Computed values

Calculations on ZrTi2SnS8 [P2] with rev-vdW-DF2 yield a mean spacing of the layers of 5.750 Å.

Calculations on Ga₃AlAs₂PSb [Pm] with r²SCAN+D3(BJ) (remark: doubtful: it includes the strain energy of another functional's geometry) yield an energy of mixing from Ga3AlAs3Sb and Ga3AlP3Sb in the Pmm2 structure of 5.355 meV/atom.

With PET-OMAD-S (machine-learned potential), we obtain for a GeSi₂N₄(010) slab [P2₁/m] (7.4 Å thick film) a surface energy of 2.55 J/m².

With PBEsol+D3, we obtain for Li₂BaMgP₂O₈ [P3̄] (remark: doubtful) a hole mass (harmonic mean over directions) of 3.106 m_e.

With r2SCAN, we obtain for a SrScSi₄(100) slab [I4̄m2] (6.3 Å thick film) a surface energy of 0.78 J/m².

With r2SCAN, we obtain for a neutral C vacancy in TaC [I4/mmm] (under -1.6% of biaxial strain in the (001) plane, 32-atom cell) a density of states within about 0.4 eV of the Fermi level of 0.302 states/eV per atom.

With rev-vdW-DF2, we obtain for I substituting for Se (site 4 of 4) in Cd7HgSe6Te2 [Amm2] (1 in 12) (remark: doubtful: it includes the strain energy of another functional's geometry) a substitution energy of 0.28 eV.

Calculations on Sc₄Al₃GaO₁₂ [R3] with r²SCAN0 (remark: doubtful: it includes the strain energy of another functional's geometry) yield an energy of mixing from ScGaO3 and ScAlO3 in the R32 structure of 0.123 meV/atom.

Calculations on a neutral Al-on-As antisite in Ga2AlAsSb2 [P3m1] (24-atom cell, from the pure elements) with LDA (remark: doubtful: it includes the strain energy of another functional's geometry) yield a formation energy of 1.98 eV.

Calculations on the (11-20) surface of PdSe [P63/mmc] (7.6 Å film) with LDA yield a work function of 5.32 eV.

With optB88-vdW, we obtain for I on the Te site in 1T-platinum ditelluride (1 out of 18) a density of states within about 0.4 eV of the Fermi level of 0.403 states/eV per atom.

With MACE-MPA-0 (machine-learned potential), we obtain for ScZnAlO4 [R3m] a volume of 11.1 Å³ per atom.

With r2SCAN, we obtain for Sb substituting for Te in ZnHgSTe [Pmm2] (1 in 8) (remark: doubtful: the moment doesn't fit the electron count, so bands are partly filled on this k-mesh) a net spin moment of the cell of 0.651 μB and a largest spin moment on one atom of 0.118 μB.

With PBE, we obtain for a neutral O vacancy (next to 4 Cr) in a sheet of Cr₃AlO₄Cl₄ (24-atom supercell) a net spin moment of the cell of 18 μB and a largest spin moment on one atom of 3.104 μB.

Calculations on Ni2GeSi [Pmm2] with PBE yield a volume of 12.6 Å³ per atom.

With HSE06, we obtain for Fe on the Ga site in wurtzite gallium(III) arsenide [P6₃mc] (25% Fe-doped) (remark: doubtful: the moment doesn't fit the electron count, so bands are partly filled on this k-mesh) a computed gap between filled and empty levels of 0.000 eV, a net spin moment of the cell of 3.866 μB and a largest spin moment on one atom of 3.456 μB.

With PBEsol, we obtain for a C54 titanium digermanide(100) slab [Fddd] (5.0 Å thick film) a surface energy of 1.65 J/m².

With LDA, we obtain for a sheet of PbS a computed band gap of 1.51 eV.

With r2SCAN, we obtain for a 2D slab of tungsten disulphide (biaxial strain ε∥ = +1.2%) a computed widest gap near the Fermi level of 1.875 eV and a computed gap between filled and empty levels of 1.875 eV.

With HSE06@PBE, we obtain for Cd₂SSe [R3m] a computed smallest direct gap of 1.542 eV.

With PBE, we obtain for a 2D slab of In₂GaSb₃Te₉ (remark: doubtful) an ionization potential of 5.02 eV.

With PBEsol, we obtain for a (100) slab of K₅Ba₂Sb₃ (thickness ≈ 9 Å, indices referred to the ordered cell, Rb substituted for the outermost K) a computed band gap of 0.00 eV.

Calculations on the (001) surface of rock-salt ScN [Fm-3m] (8.9 Å film) with PBE yield an ionization potential of 3.49 eV.

With HSE06, we obtain for K₂PdC₂ [P3̄m1] a computed widest gap near the Fermi level of 2.279 eV and a computed gap between filled and empty levels of 2.279 eV. Experiment gives K2PdC2 (P-3m1) an optical gap of 2.55 eV (at the absorption edge's inflection point, at an unstated temperature, by diffuse reflectance, on a powder).